compound & space group & system & theory & remark & result & lab value \\
\hline
Cu3GeN & Pm-3m & - & r²SCAN & - & formation energy 0.41 eV/atom & - \\
SrPbF6 & R-3 & +2.25% shear strain between [1-100] and [11-20] & HSE & - & computed band gap 6.08 eV & - \\
sodium yttrium fluoride & P4/mmm & - & GGA-PBEsol & - & lowest optical phonon at the zone centre (negative if imaginary) 156.8 cm⁻¹ & - \\
Ba2LaRuO6 (barium lanthanum ruthenium oxide) & R-3, #148 & +1.5% biaxial strain in the (0001) plane, other dimensions held & HLE17 & not the ground state & largest spin moment on one atom 2.135 μB & unstrained Ba2LaRuO6 (P-1): ordered moment = 1.96 μB (powder, for Ru, neutron diffraction) \\
SrCdAsI & R$\bar{3}$m & - & LDA & - & volume 30.4 Å³/atom & - \\
K4Na2PSb & P-6m2 & - & WC & - & computed smallest direct gap 0.334 eV & - \\
TiMoSi$_2$ & C2/m & - & GGA-PBEsol & - & Poisson's ratio (Hill average) 0.324; longitudinal speed of sound in a polycrystal 6.789 km/s; transverse speed of sound in a polycrystal 3.466 km/s; elastic Debye temperature 477.9 K & - \\
In$_4$As$_3$Bi & Amm2 & - & GFN1-xTB (tight binding) & - & volume 31.4 Å³/atom & - \\